Formula, Space group, Case, Theory, Remark, Result, measured
BaPtS3, P63/mmc, -, evGW0@r2SCAN, -, calculated Eg 1.9 eV, -
rhombohedral SnSi5C6, "R3, No. 146", -, GGA-PBEsol, -, calculated minimum direct band gap 2.498 eV, -
monoclinic W2TiS5Te, "Cm, No. 8", -1% (001) biaxial strain, PET-OMat-S+D3(BJ) (machine-learned potential), -, strain-induced change in total energy 1.399 meV/atom; half-trace of the in-plane stress tensor (compression negative) -1.209 GPa, -
Cr2PdTe6, P-31m, at 4 GPa, HSE06 hybrid DFT, -, calculated Eg 0.0 eV, -
tetragonal YPd5Al2, "I4/mmm, No. 139", -, HSE06 hybrid DFT, doubtful: it includes the strain energy of another functional's geometry, formation enthalpy -1.1 eV per atom, -
cubic AsS, "Fm-3m, No. 225", -, rev-vdW-DF2, -, volume 19 Å3/atom, "AsS (P21/c): volume = 24.96 Å³/atom (293 K, diffraction)"
rhombohedral BaSiF6, "R-3, No. 148", -, HSE06 hybrid DFT, -, volume 15 Å3/atom, BaSiF6 (R-3m): volume = 13.08 Å³/atom (diffraction)
tetragonal ZrPt6Cu, "P4/mmm, No. 123", under 16 GPa, vdW-DF-C09, -, average DOS within approximately ±0.2 eV of the Fermi level 0.803 states/eV per atom, -
tetragonal CSi4, "I4_1/amd, No. 141", -, vdW-DF3-opt2, doubtful: it includes the strain energy of another functional's geometry, formation enthalpy 0.2 eV per atom, -
hexagonal Mn5Ge3, "P6_3/mcm, No. 193", -2.4% (0001) biaxial strain, r2SCAN meta-GGA, -, average DOS within approximately ±0.4 eV of the Fermi level 0.423 states/eV per atom; spin polarisation of the electronic states near the Fermi level -26.89 %; largest local spin magnetic moment μ_spin 3.338 Bohr magnetons, "unstrained Mn5Ge3 (hexagonal D8_8 Mn5Si3-type, P63/mcm): ordered moment = 2.6 μB (for Mn, magnetometry)"
BiO2, Fm-3m, -, rSCAN, -, average DOS within approximately ±0.4 eV of the Fermi level 0.561 states/eV per atom, -
PtO2, -, two-dimensional structure, DFT-LDA, -, electron affinity 5.5 eV, -
tetragonal Li2GeBr4, "I4/mmm, No. 139", -, r2SCAN+rVV10, -, CBM effective mass 0.17 m_0, -
monoclinic NaHgSe, "C2/m, No. 12", -, MACE-MPA-0 (machine-learned potential), doubtful: it relaxed to a cell whose proportions differ from the given one's by over 8%; without LO-TO splitting, top zone-centre optical mode 229 1/cm, -
monoclinic RbAuI4O12, "C2, No. 5", -, r2SCAN meta-GGA, -, volume 17 Å3/atom, "volume = 16.34 Å³/atom (293 K, diffraction)"
trigonal Ge3TeS3Se2, "P3m1, No. 156", -, rev-vdW-DF2, -, formation enthalpy -0.2 eV per atom, -
Sc4Pd2AgIn, R-3m, -1% biaxial strain in the (11-20) plane, PBEsol+DMFT, -, maximum long-time d-shell magnetic moment in the paramagnetic phase 0.016 Bohr magnetons; maximum short-time (τ = 0) d-shell moment 0.755 Bohr magnetons; mass enhancement m*/m 1.005, -
trigonal BaMg2P2O8, "P-3, No. 147", -1% (0001) biaxial strain, GGA-PBEsol, -, CBM effective mass 0.50 m_0, -
triclinic C4H9NO2Se, "P-1, No. 2", under uniaxial strain of +0.5% in the [010] direction, rVV10, doubtful, mh* (harmonic average over directions) 2.409 m_0, -
Li2HgGeS2Se2, Fmm2, -, BEEF-vdW, doubtful, mh* (harmonic average over directions) 0.591 m_0, -
MgHgMn2Te4, R3m, -, HSE06 hybrid DFT, not the ground state, mh* (harmonic average over directions) 0.252 m_0; largest local spin magnetic moment μ_spin 4.700 Bohr magnetons, -
tetragonal ScPtCo2, "P4/mmm, No. 123", parallel spins, r2SCAN meta-GGA, doubtful: it relaxed to a cell whose proportions differ from the given one's by over 8%, average DOS within approximately ±0.4 eV of the Fermi level 0.507 states/eV per atom; spin polarisation of the electronic states near the Fermi level -72.98 %; largest local spin magnetic moment μ_spin 1.696 Bohr magnetons, -
orthorhombic TiTaCr, "Imma, No. 74", -, r2SCAN meta-GGA, -, unit-cell edge length a 4.855 Å; lattice parameter b 5.308 Å; cell parameter along the c axis 7.097 Å; density 10.20 g/cc; average distance from each atom to its closest neighbor 2.618 Å, -
Co3CuAl4, P2/m, -, GGA-PBEsol, -, average DOS within approximately ±0.2 eV of the Fermi level 0.550 states/eV per atom, -